WPtCd (P4/nmm), +1.5% biaxial strain in the (001) plane; r²SCAN; mean atomic volume 17.2 Å³/atom
ZrCu2Ge2 (I4/mmm); MACE-MPA-0 (machine-learned potential); mean atomic volume 15.6 Å³/atom
K2AuBrCl3 (No. 38); PBEsol; mean atomic volume 29.9 Å³/atom
YAu2Al3 (P6/mmm); LDA; mean atomic volume 17.9 Å³/atom
La2PtCuC (No. 123); HSE06; mean atomic volume 22.3 Å³/atom
TaPdZn2 (No. 123); PBEsol; mean atomic volume 14.6 Å³/atom
RbH (No. 160); PET-OMat-S (machine-learned potential); mean atomic volume 27.5 Å³/atom [measured: RbH (Fm-3m): volume 27.35 Å³/atom (298 K, diffraction)]
KLiS (No. 194); LDA; mean atomic volume 21.1 Å³/atom
AlAu2Cu9 (No. 164); PBEsol; mean atomic volume 12.6 Å³/atom
ordered NbAs0.125P0.875 (No. 35), -0.8% equibiaxial strain in (010); HSE06; mean atomic volume 15.7 Å³/atom
Li2SnGeS4 (No. 121); HSE06; mean atomic volume 20.3 Å³/atom
3C-SiC; r2SCAN+D4; mean atomic volume 10.3 Å³/atom [measured: volume 10.35 Å³/atom (diffraction)]
Ag2ZnBr4 (No. 82); r2SCAN+SOC; mean atomic volume 29.4 Å³/atom
Nb2GaAl3 (R-3m), at 6 GPa; HSE06; mean atomic volume 15.0 Å³/atom
Cu4ZnGe2 (No. 123); PBEsol; mean atomic volume 13.7 Å³/atom
ordered BiSe0.5S0.5 (No. 160); PBEsol; mean atomic volume 25.3 Å³/atom
wurtzite CdSe (P63mc), +2% biaxial strain in the (10-10) plane; PET-OMat-S (machine-learned potential); mean atomic volume 30.5 Å³/atom [measured: unstrained CdSe (P63mc): volume 28.05 Å³/atom (diffraction)]
TeSe2 (C2), -0.75% biaxial strain in the (010) plane; r2SCAN+D3(BJ); mean atomic volume 28.7 Å³/atom
ordered ZnS0.4Te0.6 (No. 160); PET-OMat-S (machine-learned potential); mean atomic volume 25.7 Å³/atom
LiZnNO4 (I-4); r2SCAN+rVV10; mean atomic volume 10.2 Å³/atom
YLaInSn (No. 216); HSE06; mean atomic volume 28.8 Å³/atom
Pd5Tl (No. 65); BLYP; mean atomic volume 17.7 Å³/atom
TiSnPtSe6 (P3m1), +1.2% biaxial strain in the (0001) plane; optB88-vdW; mean atomic volume 23.9 Å³/atom
BaAgZn2 (No. 160); PBEsol; mean atomic volume 24.7 Å³/atom